Crystal	Space group	System	Method	Remark	Result	experiment
monoclinic TaNb5Sb6	#8	Si_Sb (site 1 of 6), 8.33% Si doping	LDA	-	calculated gap between filled and empty levels 0.000 eV	-
monoclinic BiSbSe2I2	#11	nanosheet, layer number N = 1	HSEsol	-	calculated smallest direct gap 1.954 eV	-
Si5CGe4	R3m	(11-20) surface, 7.5 Å film	PBEsol	-	density of states within about 0.2 eV of the Fermi level 0.260 states/eV per atom	-
VCrB4	Immm	-	PBEsol	-	formation energy -0.59 eV per atom	-
hexagonal FeSe	-	-	LDA	-	density of states within about 0.4 eV of the Fermi level 1.219 states/eV per atom; spin polarisation near the Fermi level -42.33 %; largest spin moment on one atom 2.063 μB	-
cubic Ti2VPt	#225	neutral v_V, 32 atoms per supercell	PBEsol	-	density of states within about 0.4 eV of the Fermi level 0.961 states/eV per atom; spin polarisation near the Fermi level -28.60 %; net spin moment of the cell 5.171 μB; largest spin moment on one atom 0.782 μB	-
FeAl2O4 spinel	-	Bi_Fe, 1-in-4 replacement	PBE+U	doubtful	density of states within about 0.4 eV of the Fermi level 0.166 states/eV per atom; spin polarisation near the Fermi level -44.32 %	-
tetragonal SnS2	#141	In_Sn, 1-in-8 replacement	PBE	-	lattice constant a 7.464 Å; lattice constant c 10.59 Å; mean distance from the doped site to its 6 nearest neighbours 2.655 Å; change in volume per atom 0.398 %	-
Ga2Al2GeO8	C2/m	(001) surface, 7.6 Å film	WC	doubtful: it includes the strain energy of another functional's geometry	surface energy 1.58 J/m²	-
rutile VO2	P42/mnm	(001) surface, 7.0 Å film	vdW-DF	-	magnetic moment 0.20 μB per atom	-
HfZrTiSe6	-	sheet	revPBE	-	ionization energy 5.25 eV	-
B2 FeCo	-	-	WC	-	largest spin moment on one atom 2.829 μB	ordered moment 3 μB (CuZn type, for Fe, ordered state)
trigonal Al3NPAs	#156	(11-20) face, 7.3 Å thick film	PBE+D2	-	ionization energy 5.27 eV	-
orthorhombic HfTaCrN3	#44	(010) face, 4.4 Å thick film	PBEsol	-	magnetic moment 0.41 μB per atom	-
α-SnSe	-	nanosheet, number of layers: 2	rev-vdW-DF2	-	calculated smallest direct gap 0.995 eV	bulk SnSe (orthorhombic layered Pmcn, Pnma): smallest direct gap 1.05 eV (300 K, polarised white-light reflection/transmission)
face-centered cubic Ag	-	(111) face, 7.2 Å thick film	PBE+D3(BJ)	doubtful	density of states within about 0.2 eV of the Fermi level 0.300 states/eV per atom	-